{"formula": "AgFe2SbTe4", "sg": "Aem2", "case": "+1.2% biaxial strain in the (001) plane", "xc": "r2SCAN meta-GGA", "remark": "doubtful: it relaxed to a cell whose proportions differ from the given one's by over 8%", "volume [Å³/atom]": 31.8}
{"formula": "Sc2TiInO6", "sg": "R3", "case": "at 4 GPa", "xc": "DFT (PBEsol)", "volume [Å³/atom]": 11.4}
{"formula": "La2Zn17", "sg": "R-3m", "xc": "DFT (PBEsol)", "volume [Å³/atom]": 15.9, "lab value": "volume 16.89 Å³/atom (diffraction)"}
{"formula": "Sn4S3Te", "sg": "Amm2", "case": "-0.8% biaxial strain in the (100) plane", "xc": "DFT (PBEsol)", "volume [Å³/atom]": 25.4}